Experimentally, GaSe (trilayer, P-6m2) has a band gap of 2.3 eV (few layers, film, 3 layers, scanning tunnelling spectroscopy). At the HSE06@PBE level, an ultrathin sheet of epsilon-gallium monoselenide (2 layers thick) shows a computed band gap of 2.20 eV.

At the HSE06@PBE level, a Ba$_{2}$AgSb(110) slab (Fm$\bar{3}$m) (thickness t = 8.9 Å) (remark: doubtful: the step to a band edge, which was taken from another method's bands, may not hold here) shows a computed band gap of 0.52 eV.